PET-MAD-S 1.6 (machine-learned potential) gives monoclinic ordered Ta0.5Nb0.5PO5 in Pm (remark: without LO-TO splitting) a maximum zone-center phonon frequency (no LO-TO splitting) of 1313 cm⁻¹.

DFT-PBE gives orthorhombic Au2 Se3 in Fdd2 (remark: without LO-TO splitting) a maximum zone-center phonon frequency (no LO-TO splitting) of 215 cm⁻¹.

PET-OMAD-S+D3(BJ) (machine-learned potential) gives a two-dimensional crystal of Hf3 S5 Se1 (-0.75% biaxial strain in its plane) (remark: without LO-TO splitting) a maximum zone-center phonon frequency (no LO-TO splitting) of 321 cm⁻¹.

DFT-r2SCAN gives rhombohedral ordered Hg0.5Zn0.5S0.5Te0.5 in R3m (at 4 GPa) (remark: without LO-TO splitting) a maximum zone-center phonon frequency (no LO-TO splitting) of 322 cm⁻¹.

DFT-PBE predicts that orthorhombic Al2 In1 P3 in Pmm2 (-3.6% biaxial strain in the (010) plane, other dimensions held) (remark: without LO-TO splitting) has a maximum zone-center phonon frequency (no LO-TO splitting) of 470 cm⁻¹.

DFT-PBEsol gives SnSrHfTiO6 in Pmm2 (remark: without LO-TO splitting) a maximum zone-center phonon frequency (no LO-TO splitting) of 788 cm⁻¹.

DFT-PBE gives wurtzite ZnTe in P63mc (remark: without LO-TO splitting) a maximum zone-center phonon frequency (no LO-TO splitting) of 171 cm⁻¹. Measurements on ZnTe (zinc blende, F-43m) find a highest zone-centre phonon of 177 cm⁻¹ (single crystal, 300 K, off-resonance Raman).

PET-OMat-S (machine-learned potential) gives orthorhombic C1 Ge3 Hf2 Si2 in Fmm2 (remark: without LO-TO splitting) a maximum zone-center phonon frequency (no LO-TO splitting) of 707 cm⁻¹.

DFT-PBE gives rutile HfO2 in P42/mnm (+2% biaxial strain in the (001) plane, other dimensions held) (remark: without LO-TO splitting) a maximum zone-center phonon frequency (no LO-TO splitting) of 730 cm⁻¹. When unstrained HfO2 (monoclinic, P21/c) is measured, the highest zone-centre phonon is 774 cm⁻¹ (highest Raman-active mode, Raman spectroscopy).

revPBE+D3(BJ) predicts that willemite-II Si3N4 (remark: without LO-TO splitting) has a maximum zone-center phonon frequency (no LO-TO splitting) of 948 cm⁻¹. When Si3N4 (beta, P63/m) is measured, the highest zone-centre phonon is 1045 cm⁻¹ (ceramic, 300 K, micro-Raman).

DFT-PBE predicts that Hg2SeTe in R3m (remark: without LO-TO splitting) has a maximum zone-center phonon frequency (no LO-TO splitting) of 148 cm⁻¹.

DFT-PBE predicts that CdHgZn2S4 in P3m1 (at 6 GPa) (remark: without LO-TO splitting) has a maximum zone-center phonon frequency (no LO-TO splitting) of 359 cm⁻¹.

DFT-PBE gives a two-dimensional crystal of Ge1 S1 (remark: without LO-TO splitting) a maximum zone-center phonon frequency (no LO-TO splitting) of 335 cm⁻¹.

PET-OMAD-S (machine-learned potential) gives a two-dimensional crystal of Bi2 Te3 (remark: without LO-TO splitting) a maximum zone-center phonon frequency (no LO-TO splitting) of 152 cm⁻¹.

MACE-MPA-0 (machine-learned potential) predicts that trigonal ordered Si0.5Ge0.5 in P3m1 (remark: without LO-TO splitting) has a maximum zone-center phonon frequency (no LO-TO splitting) of 400 cm⁻¹. In experiments on Si0.5Ge0.5 (diamond-type random alloy, Fd-3m), the highest zone-centre phonon is 490 cm⁻¹ (film, 300 K, Raman scattering).

PET-OMat-S (machine-learned potential) predicts that anatase TiO2 (-2.25% uniaxial strain along [001]) (remark: without LO-TO splitting) has a maximum zone-center phonon frequency (no LO-TO splitting) of 596 cm⁻¹. In the lab, unstrained TiO2 (anatase, I41/amd) shows a highest zone-centre phonon of 639 cm⁻¹ (powder, Raman).

DFT-PBEsol predicts that trigonal ordered ZnSe0.5Te0.5 in P3m1 (remark: without LO-TO splitting) has a maximum zone-center phonon frequency (no LO-TO splitting) of 212 cm⁻¹.

PET-OMat-S+D3(BJ) (machine-learned potential) predicts that trigonal As3 Ga5 In1 P3 in P3m1 (remark: without LO-TO splitting) has a maximum zone-center phonon frequency (no LO-TO splitting) of 374 cm⁻¹.

DFT-PBEsol gives tetragonal O4 Ta1 Y1 in P-4m2 (remark: without LO-TO splitting) a maximum zone-center phonon frequency (no LO-TO splitting) of 664 cm⁻¹. In experiments on O4 Ta1 Y1 (M fergusonite (monoclinic)), the highest zone-centre phonon is 825 cm⁻¹ (Raman-active modes only, Raman spectroscopy).

PET-OMat-S (machine-learned potential) gives TaNb4C5 in R-3m (remark: without LO-TO splitting) a maximum zone-center phonon frequency (no LO-TO splitting) of 629 cm⁻¹.

MACE-MPA-0 (machine-learned potential) predicts that trigonal Ge3 Sb4 in P31c (remark: without LO-TO splitting) has a maximum zone-center phonon frequency (no LO-TO splitting) of 196 cm⁻¹.

DFT-r2SCAN gives AgPO3 in Fd-3m (remark: without LO-TO splitting) a maximum zone-center phonon frequency (no LO-TO splitting) of 840 cm⁻¹.

PET-OMat-S+D3(BJ) (machine-learned potential) predicts that rhombohedral Bi2Se3 in R-3m (+3% biaxial strain in the (0001) plane, other dimensions held) (remark: without LO-TO splitting) has a maximum zone-center phonon frequency (no LO-TO splitting) of 159 cm⁻¹. In experiments on Bi2Se3 (R-3m), the highest zone-centre phonon is 178 cm⁻¹ (at 4 K, by Raman scattering, on a single crystal).

DFT-PBEsol predicts that trigonal Al2 As2 Ga1 P1 in P3m1 (-0.5% uniaxial strain along [0001]) (remark: without LO-TO splitting) has a maximum zone-center phonon frequency (no LO-TO splitting) of 423 cm⁻¹.

Stillinger-Weber (force field) predicts that trigonal ordered Hg0.5Zn0.5S in P3m1 (remark: without LO-TO splitting) has a maximum zone-center phonon frequency (no LO-TO splitting) of 451 cm⁻¹.

DFT-PBEsol predicts that monoclinic K2 O4 W1 in C2/m (remark: without LO-TO splitting) has a maximum zone-center phonon frequency (no LO-TO splitting) of 925 cm⁻¹. Measurements on K2 O4 W1 (C2/m) find a highest zone-centre phonon of 927 cm⁻¹ (powder, Raman spectroscopy).

DFT-PBEsol predicts that tetragonal Al1 O4 P1 in I-4 (remark: without LO-TO splitting) has a maximum zone-center phonon frequency (no LO-TO splitting) of 1090 cm⁻¹.

DFT-PBEsol gives tetragonal PbTiO3 in P4mm (remark: without LO-TO splitting) a maximum zone-center phonon frequency (no LO-TO splitting) of 653 cm⁻¹. Experimentally, PbTiO3 (P4mm) has a highest zone-centre phonon of 794 cm⁻¹ (tetragonal, single crystal, A1(LO3) mode, Raman).

EAM (force field) gives cubic Fe1 Pd1 in Pm-3m (remark: not the ground state; without LO-TO splitting) a maximum zone-center phonon frequency (no LO-TO splitting) of 226 cm⁻¹.

MACE-MPA-0 (machine-learned potential) predicts that cubic Cr3 Hf1 N4 in Pm-3m (remark: not the ground state; without LO-TO splitting) has a maximum zone-center phonon frequency (no LO-TO splitting) of 513 cm⁻¹.

MEAM (force field) predicts that orthorhombic Co3 Fe2 Mn1 in Cmmm (remark: without LO-TO splitting) has a maximum zone-center phonon frequency (no LO-TO splitting) of 310 cm⁻¹.

SevenNet-0 (machine-learned potential) predicts that tetragonal Bi2 Fe2 Sr1 in I4/mmm (remark: without LO-TO splitting) has a maximum zone-center phonon frequency (no LO-TO splitting) of 168 cm⁻¹.